Compound; Space group; Case; measured; Method; Result
Mg7Si4O16H2; C2; -; -; BEEF-vdW; "lattice parameter a 10.358 Å; lattice parameter b 11.763 Å; unit-cell edge length c 5.740 Å; unit cell parameter beta 126.40 °"
tetragonal MoBaO4; -; -; volume 16.67 Å³/atom (298 K, diffraction); revPBE+D3; cell volume per atom 17.0 A^3/atom
Bi2I4O13; P212121; on the r2SCAN structure; -; G0W0 from r2SCAN; computed E_gap 5.01 eV
MgCu2-type Fe2Y; -; -; -; MACE-MPA-0 (a learned potential that was trained on PBE), at its own relaxed structure and not DFT's; E_f -0.07 eV/atom
Ga2ZnO4 spinel; -; -; Young's modulus 227 GPa (polycrystal); r2SCAN+rVV10; "modulus of elasticity in shear (isotropic) 87.1 GPa; isotropic Young's modulus 229 GPa; polycrystalline Poisson's ratio ν 0.312; elastic tensor component C11 276 GPa; elastic tensor component C12 166 GPa; elastic tensor component C13 166 GPa"
cubic VO; -; -; Debye temperature 614 K; vdW-DF2; "speed of sound for longitudinal waves 6.29 km s⁻¹; shear wave velocity 2.81 km s⁻¹; Debye temperature 331 K"
zircon-type YAsO4; I41/amd; on the r2SCAN structure; -; LC-ωPBE; computed E_gap 11.89 eV
Gd2Ba3P4S16; Pbcn; on the r2SCAN structure; -; B3LYP; computed Eg (direct) 3.84 eV